DFT results

When monoclinic barium tellurate (C2/c) is calculated with r2SCAN meta-GGA, the average volume per atom is 17.0 Å^3/atom. When BaTeO4 (P21/c) is measured, the volume is 16.71 Å³/atom (295 K, diffraction). We ran r2SCAN meta-GGA on tetragonal CaPbF4 (I41/amd) and found that its average volume per atom is 15.3 Å^3/atom. When PrAu4Zn (R3m) is calculated with r2SCAN meta-GGA, the average volume per atom is 19.4 Å^3/atom. We ran HSE06 hybrid DFT on BaLu2O4 (Pnma) (no spin) and found that its average volume per atom is 14.9 Å^3/atom. When Rb2CrF4 (P4/mmm) is calculated with r2SCAN+U, the average volume per atom is 21.1 Å^3/atom. We ran HSE06 hybrid DFT on aragonite-type strontium carbonate and found that its average volume per atom is 13.1 Å^3/atom. Experiment gives SrCO3 (Pnma) a volume of 12.95 Å³/atom (diffraction). When Y3Sc2Al5B20 (Cmmm) is calculated with r2SCAN meta-GGA, the average volume per atom is 9.9 Å^3/atom. When sinhalite (MgAlBO4) is calculated with HSE06 hybrid DFT, the average volume per atom is 8.6 Å^3/atom. Experimentally, it has a volume of 8.66 Å³/atom (diffraction). When Mg2Si (Fm-3m) is calculated with DFT (PBE), the average volume per atom is 21.5 Å^3/atom. As measured, it has a volume of 21.34 Å³/atom (diffraction). When hexagonal RbCuTe (P63/mmc) is calculated with DFT (PBE), the average volume per atom is 31.9 Å^3/atom. When orthorhombic Y2CuInSe4 (Cmcm) is calculated with r2SCAN+rVV10, the average volume per atom is 25.0 Å^3/atom. We ran r2SCAN meta-GGA on Ta2VCoB4 (Amm2) and found that its average volume per atom is 10.0 Å^3/atom. We ran r2SCAN meta-GGA on tetragonal MgAu2 (I4/mmm) and found that its average volume per atom is 17.6 Å^3/atom. We ran r2SCAN meta-GGA on tetragonal Eu(N3)F (P4/nmm) and found that its average volume per atom is 13.8 Å^3/atom. When AgCa2YSe4 (I4/mmm) is calculated with r2SCAN+rVV10, the average volume per atom is 24.8 Å^3/atom. We ran DFT (PBE) on monoclinic Cs2MgGeSe4 (C2) and found that its average volume per atom is 37.6 Å^3/atom. When monoclinic Ru2Cl3F5 (C2) is calculated with r2SCAN+rVV10, the average volume per atom is 19.3 Å^3/atom. When tetragonal PbBiTh4N4 (P4/mmm) is calculated with r2SCAN+rVV10, the average volume per atom is 23.3 Å^3/atom. We ran r2SCAN+D4 on monoclinic Hg3PtO2Br2 (C2/c) and found that its average volume per atom is 20.3 Å^3/atom. When rhombohedral lutetium oxide bromide (R-3m) is calculated with HSE06+D3, the average volume per atom is 19.2 Å^3/atom. When LuOBr (P4/nmm) is measured, the volume is 19.73 Å³/atom (293 K, diffraction). When ThGaAl (P-6m2) is calculated with r2SCAN meta-GGA, the average volume per atom is 22.7 Å^3/atom. We ran DFT (PBE) on monoclinic Pb4O(PO4)2 (C2) and found that its average volume per atom is 17.6 Å^3/atom. In the lab, Pb4O(PO4)2 (P21/c) shows a volume of 15.75 Å³/atom (diffraction). When tetragonal Li2CrN2 (P42/nmc) is calculated with r2SCAN meta-GGA, the average volume per atom is 9.4 Å^3/atom. When orthorhombic Cs2NaNbSn5 (Cmcm) is calculated with DFT (PBE), the average volume per atom is 38.9 Å^3/atom.